{"formula": "ZrHfBa2O6", "sg": "P4/mmm", "xc": "r²SCAN", "enthalpy of formation [eV/atom]": -3.6}
{"formula": "DyOBr", "sg": "P4/nmm", "xc": "r2SCAN+D4", "enthalpy of formation [eV/atom]": -3.3}
{"formula": "SnPdS", "sg": "P213", "xc": "GGA-PBEsol", "enthalpy of formation [eV/atom]": -0.6}
{"formula": "defect stannite zinc gallium sulfide", "xc": "r²SCAN", "enthalpy of formation [eV/atom]": -0.9}
{"formula": "Ta2HfC2", "sg": "R-3m", "xc": "r²SCAN", "enthalpy of formation [eV/atom]": -0.9}
{"formula": "RbCs3O2", "sg": "R-3m", "xc": "r2SCAN+rVV10", "enthalpy of formation [eV/atom]": -1.2}
{"formula": "Be2NaCsCl6", "sg": "P1", "xc": "r2SCAN+rVV10", "enthalpy of formation [eV/atom]": -1.9}
{"formula": "TaAgK2O4", "sg": "P4/mmm", "xc": "r²SCAN", "enthalpy of formation [eV/atom]": -2.2}
{"formula": "neodymium hexaboride", "sg": "Pm-3m", "xc": "r²SCAN", "enthalpy of formation [eV/atom]": -0.5, "experimental value": "formation enthalpy -327 kJ/mol (at 298 K)"}
{"formula": "Ga2Er", "sg": "P6/mmm", "xc": "r²SCAN", "enthalpy of formation [eV/atom]": -0.7}
{"formula": "AuMnK2As", "sg": "P4/nmm", "xc": "r2SCAN+rVV10", "enthalpy of formation [eV/atom]": -0.4}
{"formula": "ThRbSe4", "sg": "Cmmm", "xc": "r2SCAN+rVV10", "enthalpy of formation [eV/atom]": -1.4}
{"formula": "K2TiS3", "sg": "Cmcm", "xc": "r2SCAN+rVV10", "enthalpy of formation [eV/atom]": -1.6}
{"formula": "kotoite-type cadmium orthoborate", "xc": "r²SCAN", "enthalpy of formation [eV/atom]": -1.9}
{"formula": "magnesium tin nitride", "sg": "R-3m", "xc": "HSE", "enthalpy of formation [eV/atom]": -0.3}
{"formula": "CoV3Si4", "sg": "R3", "xc": "GGA-PBEsol", "enthalpy of formation [eV/atom]": -0.5}